1. TaVSi$_{4}$ (space group Cm, no. 8): GGA-PBEsol volume 14.7 A^3/atom
2. Sc$_{2}$Hf$_{2}$BiSb (space group I4mm, no. 107): HSE06 volume 23.2 A^3/atom
3. AcZn$_{2}$PAs$_{4}$ (space group I$\bar{4}$2m, no. 121): GGA-PBEsol volume 22.7 A^3/atom
4. LiIrTe2 (space group P-3m1): BEEF-vdW volume 22.3 A^3/atom
5. Ta$_{2}$Ti$_{3}$Ir (space group R$\bar{3}$m, no. 166): r²SCAN volume 16.6 A^3/atom
6. LuTi$_{2}$Al$_{3}$Ga (space group Fmm2, no. 42): PET-OMAD-S (machine-learned potential) volume 17.3 A^3/atom
7. MgZrIrIn (space group F$\bar{4}$3m, no. 216), -1.5% axial strain in the [110] direction: GGA-PBEsol volume 17.6 A^3/atom
8. NiPt$_{2}$Fe (space group P4/mmm, no. 123): r²SCAN volume 13.5 A^3/atom
9. CsRbTe (space group P4/nmm): rSCAN volume 56.1 A^3/atom
10. CsPbBr3 (space group R-3c), -3% biaxial strain in the (0001) plane: GGA-PBEsol volume 39.0 A^3/atom; vs measured: unstrained CsPbBr3 (Pnma): volume 39.66 Å³/atom (293 K, diffraction)
11. MgBiO$_{3}$ (space group R$\bar{3}$, no. 148): LDA volume 13.5 A^3/atom
12. Cd3HgTe4 (space group R3m): r²SCAN volume 35.3 A^3/atom
13. Nb5Mo3 (space group P4/mmm), +1% biaxial strain in the (100) plane: HISS volume 17.0 A^3/atom
14. NbRuMo$_{4}$ (space group Cmmm, no. 65): BEEF-vdW volume 15.9 A^3/atom
15. Ni$_{4}$SeO$_{3}$ (space group I$\bar{4}$2m, no. 121): r²SCAN volume 11.7 A^3/atom
16. MgZn$_{2}$SSe$_{2}$ (space group I$\bar{4}$m2, no. 119), +3% isotropic strain within the (100) plane: r²SCAN volume 23.6 A^3/atom
17. VAgSi$_{2}$ (space group P4/mmm, no. 123): HSE06 volume 14.7 A^3/atom
18. LaIrAl6 (space group P4/mmm): GGA-PBEsol volume 19.1 A^3/atom
19. ordered Sc$_{0.5}$In$_{0.25}$Al$_{0.25}$N (space group P4mm, no. 99), +0.75% isotropic strain within the (001) plane: HSE06 volume 11.1 A^3/atom
20. CGeSi6 (space group Amm2): PET-OMat-S (machine-learned potential) volume 17.9 A^3/atom
21. Al$_{3}$N$_{2}$P (space group P31m, no. 157): LAK volume 13.4 A^3/atom
22. Pd2AuZn3 (space group P4/mmm), at 5 GPa: GGA-PBEsol volume 13.9 A^3/atom
23. CaAl$_{2}$As$_{2}$ (space group R$\bar{3}$m, no. 166): r2SCAN-L volume 23.1 A^3/atom
24. bct indium, -1.5% isotropic strain within the (100) plane: PET-OMat-S (machine-learned potential) volume 26.9 A^3/atom; vs measured: unstrained In (I4/mmm): volume 25.49 Å³/atom (diffraction)